Simulation summary

Al2YLa (No. 38)
functional: DFT-r2SCAN
remark: doubtful: two programs disagree under PBEsol
mean distance between the aluminum site and the 2 closest atoms: 2.651 Å

Au2Sr (No. 227)
functional: SevenNet-l3i5 (machine-learned potential)
volume per atom: 23.6 Å3/atom
experiment: Au2Sr (Imma): volume 24.15 Å³/atom (diffraction)

Sc3CuIn2Al3 (P-62m)
functional: HSE12
electronic DOS in a window of about ±0.2 eV centered on the Fermi energy: 0.390 states/eV per atom

NbTi5C6 (P-3m1), -1.5% uniaxial strain along [0001]
functional: GFN1-xTB (tight binding)
strain energy E_s: 2.254 meV/atom
longitudinal stress in uniaxial tension (+) or compression (−): -5.071 GPa

NaCsSeF6 (No. 149), -2% biaxial strain in the (0001) plane
functional: DFT-r2SCAN
perpendicular strain ε_⊥ along the (0001) normal: 2.078 %

V2Al3 (C2/m), +2% uniaxial strain along [001]
functional: PET-OMAD-S (machine-learned potential)
volume per atom: 14.4 Å3/atom

ZnCdSn2P3Sb (P1)
functional: DFT-r2SCAN
density ρ: 5.015 g cm⁻³
avg. NN distance r_NN: 2.483 Å
length of lattice vector a: 5.927 Å
b lattice parameter: 5.960 Å
c: 7.208 Å
mean distance between the cadmium site and the 4 closest atoms: 2.624 Å

Pt3SO5 (R3)
functional: HSE06+D3(BJ)
hole effective mass (harmonic mean over directions): 1.516 m_0
G_VRH: 56.20 GPa
aggregate Young's modulus Y (VRH): 138.2 GPa
largest normal-mode wavenumber at the simulation cell's Brillouin-zone center: 649.0 cm^-1
energy of mixing ΔE_mix (reference states: PtO2 and PtS2, both in space group P-3m1): 49.64 meV/atom
Poisson's ratio (Voigt–Reuss–Hill average): 0.230

Al4Cu2Rh (No. 65)
functional: DFT-PBEsol
volume per atom: 14.2 Å3/atom

NiPt2Fe (No. 123), +1% biaxial strain in the (001) plane
functional: DFT (LDA)
volume per atom: 13.0 Å3/atom

BeCdO2 (I-42d), +2% uniaxial strain along [100], other dimensions held
functional: DD-PBE0
theoretical band gap: 3.14 eV

In2AlCo4Ge (No. 47)
functional: PET-OMat-S (machine-learned potential)
v_t (polycrystal): 2.478 km s⁻¹
Debye temperature Θ_D from the average sound velocity: 345.5 K

Au4Si (No. 121), -4.5% uniaxial strain along [110]
functional: DFT-r2SCAN
electronic DOS in a window of about ±0.2 eV centered on the Fermi energy: 0.113 states/eV per atom
longitudinal stress in uniaxial tension (+) or compression (−): -2.519 GPa

Si3GeTe4I4 (No. 1)
functional: r2SCAN+D3(BJ)
length of lattice vector a: 7.799 Å
b lattice parameter: 7.868 Å
c: 8.042 Å
density ρ: 4.529 g cm⁻³
avg. NN distance r_NN: 2.450 Å
shortest I nearest-neighbour distance: 2.434 Å

HgAu2GeTe4 (No. 121), +1% uniaxial strain along [100], other dimensions held
functional: DFT-r2SCAN
remark: without LO-TO splitting
top zone-centre optical mode: 203 cm^-1

TaAgCl6 (No. 148), -0.75% biaxial strain in the (0001) plane
functional: PET-OMAD-S+D3(BJ) (machine-learned potential)
strain energy E_s: 0.408 meV/atom
mean in-plane normal stress in the tension-positive convention: -0.396 GPa

NiSrSeO6 (No. 149)
functional: revTPSS
volume per atom: 12.5 Å3/atom

PdNbSi (No. 189)
functional: MACE-MPA-0 (machine-learned potential)
volume per atom: 15.0 Å3/atom

Mo3Ti5 (No. 123)
functional: DFT-r2SCAN
theoretical band gap: 0.00 eV
experiment: Ti0.625Mo0.375 (alloy, bcc, Im-3m): band gap 0 eV (a metal, no gap)

Cd3Be2SeS4 (No. 8)
functional: DFT-PBEsol
hole effective mass (harmonic mean over directions): 0.380 m_0
G_VRH: 27.46 GPa
aggregate Young's modulus Y (VRH): 72.69 GPa
Poisson's ratio (Voigt–Reuss–Hill average): 0.324
longitudinal acoustic velocity (polycrystalline average): 4.801 km s⁻¹

hexagonal diamond Si (P63/mmc), -1% uniaxial strain along [0001]
functional: DFT-r2SCAN
length of lattice vector a: 3.835 Å
c: 6.272 Å
density ρ: 2.335 g cm⁻³
avg. NN distance r_NN: 2.348 Å
shortest Si nearest-neighbour distance: 2.348 Å
distance from silicon to the furthest atom in its first coordination sphere: 2.354 Å
experiment: unstrained Si (Si(IV), hexagonal hP4, P63/mmc): a = 3.8, c = 6.28 Å (293 K, metastable phase); unstrained Si (diamond, Fd-3m): density 2.329 g/cm³ (300 K)

SnZn2AuCa (No. 107)
functional: vdW-DF3-opt1
electronic DOS in a window of about ±0.2 eV centered on the Fermi energy: 0.422 states/eV per atom

InBaBO3F2 (No. 176)
functional: DFT-HSE06
theoretical smallest direct gap: 6.025 eV

Bi2MgTe4 (No. 166)
functional: HSE06+D3
volume per atom: 32.1 Å3/atom